Computed values

With DFT (LDA), we obtain for sanmartinite (WZnO4) (uniaxially strained by +1% along [010]) a theoretical smallest direct gap of 2.699 eV.
With DFT (r2SCAN), we obtain for ZrHfY2N2O4 (No. 5) a theoretical smallest direct gap of 3.361 eV.
Calculations on In2BNP2 (No. 8) with HISS yield a theoretical smallest direct gap of 1.152 eV.
Calculations on Cs2AgScBr6 (Fm-3m) with HSEsol yield a theoretical smallest direct gap of 4.250 eV.
With hybrid DFT (HSE06), we obtain for Pt2TiZrSi2 (No. 115) ((001) biaxial strain, ε = -1.5%) a theoretical smallest direct gap of 1.737 eV.
With hybrid DFT (HSE06), we obtain for ZnRb2I3Cl (No. 71) a theoretical smallest direct gap of 2.797 eV.
Calculations on Na2Li2TiO4 (C2/m) with hybrid DFT (HSE06) yield a theoretical smallest direct gap of 4.235 eV.
Calculations on Tl2Zn5S8 (No. 119) (lattice parameters set to Zn5In2S8 values) with hybrid DFT (HSE06) yield a theoretical smallest direct gap of 1.775 eV.
With r²SCAN0, we obtain for Zr2TiGeO8 (C222) a theoretical smallest direct gap of 5.668 eV.
Calculations on AsNO (No. 145) with hybrid DFT (HSE06) yield a theoretical smallest direct gap of 4.224 eV.
Calculations on CaMgSe2 (R-3m) (on the lattice of CaMgS2) with hybrid DFT (HSE06) yield a theoretical smallest direct gap of 4.280 eV.
With PBEsol+D3, we obtain for BaS3 (No. 41) a theoretical smallest direct gap of 0.892 eV. Experiment gives BaS3 (P-421m) an optical gap of 2.6 eV (give or take 0.1, at room temperature, from a Tauc plot of transmittance, on a polycrystalline film).
Calculations on Sc3LuN4 (No. 187) with DFT (PBEsol) yield a theoretical smallest direct gap of 0.885 eV.
Calculations on Al4Se4BrClI2 (No. 1) with rVV10 yield a theoretical smallest direct gap of 1.788 eV.
With RS-DDH, we obtain for ordered CsCl0.2I0.8 (No. 71) a theoretical smallest direct gap of 6.436 eV.
Calculations on ZrAg3NaSe4 (No. 215) ((111) biaxial strain, ε = +2%) with M08-HX yield a theoretical smallest direct gap of 4.887 eV.
Calculations on V2MoO8 (Cmm2) (+1% uniaxial strain along [001]) with hybrid DFT (HSE06) (remark: doubtful: it relaxed to a cell whose proportions differ from the given one's by over 8%) yield a theoretical smallest direct gap of 3.114 eV, an energy relative to the unstrained cell of 0.031 meV/atom and a uniaxial stress, positive in tension of 0.026 GPa.
Calculations on loellingite FeAs2 with BLYP yield a theoretical smallest direct gap of 0.518 eV.
With AM05, we obtain for ilmenite-type TiZnO3 (No. 148) a theoretical smallest direct gap of 3.069 eV. When it is measured, the band gap is 3.06 eV.
With hybrid DFT (HSE06), we obtain for LuK3BrCl5 (No. 1) (lattice parameters set to Rb3LuBrCl5 values) a theoretical smallest direct gap of 5.914 eV.
Calculations on ordered Si1.5Ge0.5C3 (No. 8) (+1.5% biaxial strain in (100), no Poisson relaxation) with hybrid DFT (HSE06) yield a theoretical smallest direct gap of 1.942 eV, an energy relative to the unstrained cell of 7.684 meV/atom and a mean in-plane stress, positive in tension of 7.914 GPa.
Calculations on antifluorite Ca2Ge ((001) biaxial strain, ε = +1.5%) with hybrid DFT (HSE06) yield a theoretical smallest direct gap of 1.055 eV.
With B1WC, we obtain for Zn3PI3 (No. 6) a theoretical smallest direct gap of 2.935 eV.
With DFT (r2SCAN), we obtain for PbCs2Cl2Br2 (No. 139) a theoretical smallest direct gap of 2.944 eV.
Calculations on PbGe2Si5 (I-42m) with r²SCAN50 yield a theoretical smallest direct gap of 2.755 eV.
Calculations on Zn4CsP3 (No. 123) (under uniaxial strain of +2.4% in the [001] direction, other dimensions fixed) with PBEsol+D3(BJ) yield a theoretical smallest direct gap of 0.241 eV.
Calculations on K2TeI4 (No. 139) with DFT (PBEsol) yield a theoretical smallest direct gap of 1.470 eV.
With hybrid DFT (HSE06), we obtain for ordered Mg0.5Zn0.5Se (No. 160) ((0001) biaxial strain, ε = -1.5%) a theoretical smallest direct gap of 2.795 eV.
With DD-RSH-CAM, we obtain for BaCF (No. 12) ((001) biaxial strain, ε = +1.2%) a theoretical smallest direct gap of 6.774 eV.
Calculations on ordered In0.8Al0.2N (No. 160) with PBEsol0 yield a theoretical smallest direct gap of 1.652 eV.
Calculations on AuCsF6 (No. 166) with PBE0-1/3+SOC yield a theoretical smallest direct gap of 6.487 eV.
With rVV10, we obtain for Sn2HfS6 (No. 148) (under 1.5 GPa) a theoretical smallest direct gap of 0.619 eV.